Computed values

- W5Mo2 (C2/m): PET-OMat-S (machine-learned potential) volume 16.1 A^3/atom
- Heusler TiCo2Sn (Fm-3m), (110) surface, 4.3 Å film: LDA vacuum work function 4.32 eV
- Ge3C (P3m1): PBEsol electronic density of states near the Fermi level (within about 0.4 eV) 0.210 states/eV per atom
- LiBiBr4 (C2/m), sheet, 2 layers: HSE06@PBE electron affinity χ 4.22 eV
- hexagonal HfVN2(11-20) surface (P-6m2, hexagonal), 4.5 Å thick: PBEsol calculated energy gap 0.00 eV
- tetragonal MnReNi4In2 (P4/mmm, tetragonal): r2SCAN magnetization M 0.68 μB/atom
- orthorhombic In2AlN3 (Imm2, orthorhombic): PBEsol a-axis length 3.359 Å, lattice constant b 10.16 Å, lattice parameter c 4.787 Å, density ρ 6.072 g/cm³, average nearest-neighbour interatomic distance 1.981 Å, minimum atomic pair distance r_min 1.886 Å
- B1 lead sulfide: PBE ΔH_f -0.56 eV atom⁻¹; vs experimental value: formation enthalpy = -100.4 kJ/mol (298 K)
- orthorhombic Li4CuAgAu2O4 (Fmm2, orthorhombic): SevenNet-0 (machine-learned potential) ΔH_f -1.06 eV atom⁻¹
- monoclinic InGaO3 (C2/m), (001) surface, 11.8 Å film: TPSS IP 6.52 eV
- WSSe (P-3m1), sheet, 2 layers: SCAN calculated direct band gap 1.795 eV; vs experimental value: WSSe (alloy, P63/mmc): optical gap = 1.77 eV (1 layer, micro-photoluminescence peak)
- rhombohedral ordered Ge1.5Si1.5N4 (R-3m, rhombohedral): SCAN calculated largest spacing between adjacent energy levels near the Fermi level 3.096 eV, calculated energy separation between the highest filled and lowest empty states 3.096 eV